Simulation summary

Pt2S2SeTe [P3m1], sheet, 2 layers by LDA (remark: doubtful) → DOS within ~0.2 eV of E_F 0.179 states/eV per atom
(111) L12 Fe3Ni surface, d_slab = 8.3 Å by CHGNet 0.3.0 (machine-learned potential) → surface energy γ 1.07 J/m²
Mg2HfTiO6 [R3m] by PBE → maximum phonon frequency at Γ (simulation cell) 846.8 cm⁻¹, orientationally averaged effective hole mass (harmonic average) 1.660 m₀
TiPt2S2Se4 [P3m1], neutral Ti-on-Pt antisite (next to 3 S and 3 Se), 36-atom cell by PBE+D3(BJ) → DOS within ~0.4 eV of E_F 0.351 states/eV per atom
zincite (ZnO), (10-10) surface plane, d_slab = 11.4 Å by HSE06 → ionization potential 6.94 eV; vs lab value: ionisation energy 8 eV ((10-10) face)
ReSTe [I-4m2, No. 119], neutral S antisite on the Re site, 24-atom supercell by PBE0 (remark: doubtful) → net magnetic moment of the simulation cell (spin only) 0.500 μB, largest on-site spin moment 0.255 μB
WMo3Se2Te6 [Pm, monoclinic], nanosheet, 1-layer slab by PBE+D3(BJ) → DOS within ~0.2 eV of E_F 0.260 states/eV per atom
InAs, thin film exposing the (110) face, thickness of about 13 Å, with substitution of the outermost As by P by PBE → conduction band minimum below the vacuum level 4.38 eV
Bi2SSeTe [R3m, rhombohedral], nanosheet, 2-layer by HSE06@PBE (remark: doubtful) → ionization potential 5.72 eV
SrAu2O4 [I4_1/a, tetragonal], neutral vacancy on the strontium sublattice (V_Sr), 28-atom supercell by PBE+D3(BJ) → net magnetic moment of the simulation cell (spin only) 2 μB, largest on-site spin moment 0.165 μB
TaNb2BiO10 [Amm2], Hf substituting for Nb (site 1 of 2), 1 in 4 by HSE06 (remark: doubtful) → computed widest band gap in the vicinity of the Fermi level 1.343 eV
gamma-Y2Si2O7 [P21/c] by r2SCAN → unit cell dimension a 4.704 Å, b lattice parameter 10.85 Å, lattice parameter c 5.594 Å, ρ 4.047 g/cm^3, mean NN distance 1.742 Å, conventional unit-cell parameter β 96.08 degrees; vs lab value: density 4.04 g/cm³ (γ, theoretical (X-ray) density)
Ge7Si5 [R3, rhombohedral], neutral vacancy on the silicon sublattice (V_Si) (site 5 of 5), 24-atom supercell by r2SCAN → average outward movement of the atoms coordinating the defect site -0.184 Å, maximum host-atom displacement 0.349 Å
IrPdGe [P4/nmm, tetragonal], neutral vacancy on the iridium sublattice (V_Ir), 24-atom supercell by LAK → DOS within ~0.4 eV of E_F 0.524 states/eV per atom
MnCoPd2 [Pmmm, orthorhombic] by r2SCAN → net magnetic moment μ 1.69 μB per atom
PbSnSSe [Pmm2, orthorhombic] by PBE → unit cell dimension a 4.249 Å, b lattice parameter 6.035 Å, lattice parameter c 4.408 Å
Ta4ZnSiC2 [P-6m2, hexagonal], neutral nitrogen interstitial (N_i), 32-atom supercell, elemental reference states by vdW-DF2 (remark: doubtful: it includes the strain energy of another functional's geometry) → formation enthalpy -0.39 eV
Cd2P3Cl [C2/c, monoclinic] by SevenNet-l3i5+D3(BJ) (machine-learned potential) → V/N 21.8 Å³/atom; vs lab value: Cd2P3Cl (Cc): volume 22.13 Å³/atom (diffraction)
ordered GaTe0.5S0.5 [R3m, rhombohedral] by PET-OMat-S+D3(BJ) (machine-learned potential) → formation energy -0.45 eV per atom
(11-20) AgIn surface [P3m1, trigonal], d_slab = 6.2 Å by LDA → vacuum work function 4.48 eV
Cd3ZnSe2Te2 [Cm], (010) surface, 11.1 Å film by Stillinger-Weber (force field) → surface energy γ 0.66 J/m²
BiSbI6 [R3] by PBE+D3(BJ) → V/N 41.3 Å³/atom
(100) layered perovskite LiLaTiO4 surface, d_slab = 5.6 Å by r2SCAN → conduction band minimum below the vacuum level 2.48 eV
MgZnSn2O6 [R3, rhombohedral] by MACE-MPA-0 (machine-learned potential) → C44 43.07 GPa, Poisson's ratio (Hill) 0.326, aggregate compressional wave velocity V_P 6.131 km/s, transverse elastic wave velocity in the polycrystal 3.113 km/s, Debye temperature from elastic constants 456.3 K